crystal	space group	system	experimental value	functional	remark	theoretical band-gap energy [eV]
Ba2V2Te2O11	P21/m	on the r2SCAN structure	-	G0W0 from r2SCAN	-	5.2
K2CuIn3Se6	C2/c	on the r2SCAN+rVV10 structure	-	G0W0 from r2SCAN, plus r2SCAN's shift by spin-orbit coupling	-	2.1
CuFe2F8·2H2O	C2/c, no. 15	-	-	HSE06 hybrid DFT	-	4.8
AgTaS3	Cmcm, no. 63	-	-	GW (G0W0 from HSE06)	-	0.6
argyrodite-type Ag7AsS6	-	single point on the r2SCAN geometry	-	G0W0 from PBE	-	1.4
MgxSn1−xO (x = 0.877)	Fm-3m, no. 225	random substitutional alloy	-	HSE06 hybrid DFT	The cell didn't keep the structure that is given, since its atoms moved up to 1.1 Å from their sites and it was strained by 7%, so its values are those of a distorted form	2.4
Fr2CaZn3F12	R-3m, no. 166	-	-	HSE06 hybrid DFT	-	0.2
Rb2LiPdBr6	R-3m, no. 166	-	-	HSE06 hybrid DFT	-	0.2
Li2MnCr3O8	C2/m, no. 12	-	-	HSE06 hybrid DFT	-	0.8
Au2O3	Fdd2, no. 43	-	-	GW (G0W0 from r2SCAN)	-	2.1
RbCl2F8	C2/m	-	-	HSE06 hybrid DFT	-	0.7
Cu2InGaS4	I-42m	-	-	GW (G0W0 from r2SCAN)	-	1.4
MgxCu1−xO (x = 0.75)	Fm-3m, no. 225	random substitutional alloy	-	HSE06 hybrid DFT	-	3.1
BaNiNpSe3	Cmcm, no. 63	-	-	HSE06 hybrid DFT	-	0.4
Cu2ZnSiTe2Se2	C2, no. 5	-	-	GW (G0W0 from r2SCAN)	-	1.4
CuGaSnSe4	I-4, no. 82	-	CuGaSnSe4 (tetragonal): band gap 1.42 eV	GW (G0W0 from r2SCAN)	-	1.5
GaMo4S8	F-43m, no. 216	single point on the r2SCAN geometry	-	G0W0 from r2SCAN with spin-orbit coupling	-	0.5
wurtzite-stannite Cu2ZnSnS4	-	-	-	GW (G0W0 from r2SCAN)	-	1.1
double perovskite La2MgTiO6	-	single point on the r2SCAN geometry	-	G0W0 from HSE06	-	5.7
Cs2RbCdF6	Fm-3m, no. 225	-	-	HSE06 hybrid DFT	-	0.3
AgCuIn2Se4	I-4, no. 82	-	AgCuIn2Se4 (alloy, I-42d): band gap 1.14 eV (film, optical absorption)	GW (G0W0 from HSE06)	-	1.1
C54 RuAl2	-	-	band gap 0.3 eV (polycrystal, 95% dense, Arrhenius fit of resistivity above 500 K)	GW (G0W0 from HSE06)	-	0.6
KNaBiCl6	P312, no. 149	-	-	HSE06 hybrid DFT	-	0.9
K6OCl3	R-3c, no. 167	-	-	HSE06 hybrid DFT	-	0.8